First-principles data

At the hybrid DFT (HSE06) level, TiSi2-type RuAl2 shows a calculated band gap E_g of 0.59 eV. As measured, it has a band gap of 0.3 eV (polycrystal, 95% dense, Arrhenius fit of resistivity above 500 K). According to hybrid DFT (HSE06), CuGaTeS (Cc) has a calculated band gap E_g of 1.71 eV. According to hybrid DFT (HSE06), bcc Sb (2 GPa) has a calculated band gap E_g of 0.00 eV. In experiments on Sb (amorphous) at ambient pressure, the band gap is 0.1 eV. At the hybrid DFT (HSE06) level, thortveitite-type Zn2V2O7 shows a calculated band gap E_g of 3.47 eV.